DFT results

When Li3As (P63/mmc) is measured, the volume is 16.27 Å³/atom (diffraction).
Q: What does SCAN give for Li3As in Pm-3m?
A: The mean atomic volume is 15.3 Å³/atom.

Task: estimate the MACE-MPA-0 (machine-learned potential) result for Sn4PbBa3O12 in Pmm2.
Answer: lowest Γ-point phonon frequency excluding acoustic modes (imaginary reported as negative) -80.98 1/cm

Q: What does r2SCAN give for a free-standing 2D crystal of InSe (+1.6% in-plane uniaxial strain perpendicular to the shortest lattice vector)?
A: The ionization potential (IP) is 6.19 eV.

Q: What does SevenNet-l3i5 (machine-learned potential) give for Sn2NiAg5 in Pmm2?
A: The GH is 17.37 GPa, the Young's modulus (Voigt–Reuss–Hill average) is 49.05 GPa, the ν_VRH is 0.412, the polycrystalline longitudinal sound velocity is 3.496 km/s, the polycrystalline transverse sound velocity is 1.355 km/s and the Debye characteristic temperature from elastic data is 173.5 K.

Task: estimate the PBE result for a sheet of Mg3CuCl8.
Answer: DOS within ~0.2 eV of EF 0.380 states/eV per atom, spin polarization near the Fermi level -98.63 % and largest atomic spin magnetic moment 0.527 μ_B

Task: estimate the rev-vdW-DF2 result for h-BN in P6_3/mmc (sheared by +1.12% between the [1-100] and [11-20] axes).
Answer: E_strain 1.200 meV atom⁻¹ and shear stress 3.829 GPa

When CdLi2GeO4 (Pmn21) is measured, the volume is 11.65 Å³/atom (diffraction).
Q: What does PBEsol+D3(BJ) give for CdLi2GeO4 in C2/m?
A: The mean atomic volume is 9.9 Å³/atom.

Q: What does PBE+D3(BJ) give for AlB5N6 in P-6m2 (pressure: 2 GPa)?
A: The mean atomic volume is 9.3 Å³/atom.

Q: What does PBE give for Al3Ni2 in P-3m1 (lattice parameters set to Pt2Al3 values)?
A: The lowest Γ-point phonon frequency excluding acoustic modes (imaginary reported as negative) is 140.2 1/cm.

Q: What does PBE+U give for VAg2OF5 in P3_1?
A: The E_f is -2.12 eV/atom.

Q: What does PBE0 give for Mn2SeSO8 in Amm2 (spins ferromagnetic)?
A: The largest atomic spin magnetic moment is 4.610 μ_B.

Task: estimate the HSE06 result for AlScO3 in R3c (-3.6% axial strain in the [0001] direction).
Answer: calculated energy band gap 6.50 eV

Q: What does GFN1-xTB (tight binding) give for SiGe in P-3m1 (ε_biax = -1.2% in the (0001) plane)?
A: The lowest Γ-point phonon frequency excluding acoustic modes (imaginary reported as negative) is 46.44 1/cm.

Task: estimate the LDA result for 4H-ZnS (initial space group P63mc, form 2) (remark: doubtful: it includes the strain energy of another functional's geometry).
Answer: energy relative to the P63mc (form 1) phase 1.20 meV atom⁻¹

Q: What does WC give for VTiN2 in R-3m?
A: The DOS within ~0.2 eV of EF is 0.556 states/eV per atom and the mean Fermi speed is 4.628 10⁵ m/s.

Q: What does PBE give for TaPb2ScO6 in Pmm2 (uniaxially strained by +2% along [001], zero transverse strain)?
A: The CBM effective mass is 0.36 m0.

Task: estimate the LDA result for Cd6Se5Te in R3 (+2% axial strain in the [0001] direction).
Answer: a-axis length 7.407 Å, c 21.54 Å, volumetric mass density 5.824 g cm⁻³, avg. NN distance rNN 2.628 Å, minimum first-shell distance around Se 2.605 Å and distance from selenium to the furthest atom in its first coordination sphere 2.656 Å

Q: What does PBEsol give for Zn2CdS3 in P3m1 (ε_biax = +0.8% in the (0001) plane)?
A: The CBM effective mass is 0.15 m0.

Task: estimate the PBE+D3 result for Si2N2O in Cmc2_1 (ε_biax = +3% in the (100) plane).
Answer: directional harmonic mean hole mass ⟨1/mh*⟩⁻¹ 2.346 m0

Task: estimate the LDA result for CsCl-type AlNi (+1% axial strain in the [111] direction) (remark: without LO-TO splitting).
Answer: highest-frequency Γ mode without LO–TO splitting 319 1/cm

Task: estimate the PBEsol result for VCoSi in F-43m.
Answer: calculated Eg (direct) 0.999 eV

In the lab, Ga2O3 (C2/m) shows a shear modulus of 79.9 GPa (single crystal, resonant ultrasound spectroscopy) and a Young's modulus of 209.3 GPa (single crystal, resonant ultrasound spectroscopy).
Task: estimate the PBEsol result for Ga2O3 in R-3.
Answer: GH 86.64 GPa, Young's modulus (Voigt–Reuss–Hill average) 223.2 GPa, elastic stiffness coefficient c11 368.8 GPa, elastic stiffness coefficient c12 149.0 GPa and elastic stiffness coefficient c13 85.23 GPa

Task: estimate the GFN1-xTB (tight binding) result for SiSn in R3m.
Answer: mean atomic volume 27.5 Å³/atom

Q: What does PET-MAD-S 1.6 (machine-learned potential) give for AlGaInSb3 in P3m1?
A: The elastic stiffness coefficient c44 is 20.33 GPa.